GeSb₂SeTe₃ in R3m, -1.5% uniaxial strain along [11-20] | rev-vdW-DF2 | mean atomic volume: 30 A^3/atom
SnCo₃Nb₃GeSi₂ in Pm, +2% uniaxial strain along [100] | PET-OMAD-S (machine-learned potential) | mean atomic volume: 15 A^3/atom
GaAlSc₄N₆ in P4/nmm, -0.75% biaxial strain in the (100) plane | DFT-PBEsol | mean atomic volume: 10 A^3/atom
ordered Sn₀.₂₅Si₀.₂₅Ge₀.₅ in R3m, +1% biaxial strain in the (0001) plane | SevenNet-l3i5 (machine-learned potential) | mean atomic volume: 26 A^3/atom
ordered Ta₀.₅Nb₀.₅C in P4/mmm, +1.5% uniaxial strain along [110] | WC | mean atomic volume: 11 A^3/atom
Pt₄MoNbSi₆ in Pm, -1.5% uniaxial strain along [010] | DFT-PBE | mean atomic volume: 15 A^3/atom
ZnTiAg2 in Fm-3m | DFT (LDA) | mean atomic volume: 15 A^3/atom
RuPt in P-6m2, at 8 GPa | DFT-PBEsol | mean atomic volume: 14 A^3/atom
La2Ag4AlGa in R-3m | PET-MAD-S 1.6 (machine-learned potential) | mean atomic volume: 22 A^3/atom
RuRh3Co2 in C2/m, +1.2% biaxial strain in the (001) plane | DFT-PBEsol | mean atomic volume: 13 A^3/atom
ordered In₀.₅Ga₀.₅Te in I222 | SevenNet-l3i5 (machine-learned potential) | mean atomic volume: 31 A^3/atom
MoRu₆Si₆ in P6/mmm | PET-OMat-S (machine-learned potential) | mean atomic volume: 14 A^3/atom
ZrHfS₂Se₂ in P3̄m1, +1% uniaxial strain along [1-100] | MACE-MPA-0+D3(BJ) (machine-learned potential) | mean atomic volume: 24 A^3/atom
BiAg₅S₄Cl₂ in Amm2 | MACE-MPA-0 (machine-learned potential) | mean atomic volume: 25 A^3/atom
rhombohedral vanadium trioxide, +1% uniaxial strain along [1-100] | PET-OMat-S (machine-learned potential) | mean atomic volume: 11 A^3/atom [expt.: unstrained V2O3 (R-3c): volume = 9.86 Å³/atom (diffraction)]
VNb₄N₅ in C2/m | PET-OMat-S (machine-learned potential) (remark: not the ground state) | mean atomic volume: 11 A^3/atom
ScYAs₂ in P4/mmm | DFT-PBEsol | mean atomic volume: 22 A^3/atom
Sn₃HfO₈ in Cmmm | PET-MAD-S 1.6+D3(BJ) (machine-learned potential) | mean atomic volume: 12 A^3/atom
WTaAs₂Cl₂ in P6̄m2, at 2 GPa | PBE+D3(BJ) | mean atomic volume: 18 A^3/atom
ordered Mg₀.₅Zn₀.₅O in R3̄m, +1.5% biaxial strain in the (0001) plane | rigid-ion Morse (force field) | mean atomic volume: 9 A^3/atom
Mo₅B₆ in Cmmm, +2% biaxial strain in the (010) plane | PET-OMat-S (machine-learned potential) | mean atomic volume: 10 A^3/atom
hafnium monocarbide in P6₃mc | CHGNet 0.3.0 (machine-learned potential) | mean atomic volume: 14 A^3/atom
FeNi₃ in R3̄m, -3.6% uniaxial strain along [0001] | EAM (force field) | mean atomic volume: 11 A^3/atom [expt.: unstrained FeNi3 (Pm-3m): volume = 11.14 Å³/atom (diffraction)]
scandium monogermanide in Cmcm | DFT-PBEsol | mean atomic volume: 19 A^3/atom
SnPb in F222 | PET-OMat-S (machine-learned potential) | mean atomic volume: 31 A^3/atom
wurtzite beryllium telluride, -0.75% biaxial strain in the (0001) plane | vdW-DF-C09 | mean atomic volume: 22 A^3/atom
sulvanite-type copper niobium sulfide | DFT-PBE | mean atomic volume: 21 A^3/atom [expt.: volume = 20.80 Å³/atom (294 K, diffraction)]
cubic zirconium oxide | revPBE | mean atomic volume: 11 A^3/atom [expt.: volume = 11.34 Å³/atom (diffraction)]
CeAuSn in P63mc | DFT-PBEsol | mean atomic volume: 24 A^3/atom [expt.: volume = 24.89 Å³/atom (diffraction)]
Ce2Li3Ag in R-3m | MACE-MPA-0 (machine-learned potential) | mean atomic volume: 22 A^3/atom
HfTiVN3 in I4mm, -1% biaxial strain in the (001) plane | MACE-MPA-0 (machine-learned potential) | mean atomic volume: 10 A^3/atom
ZrBaTe₃ in P6₃/mmc | DFT-PBE | mean atomic volume: 35 A^3/atom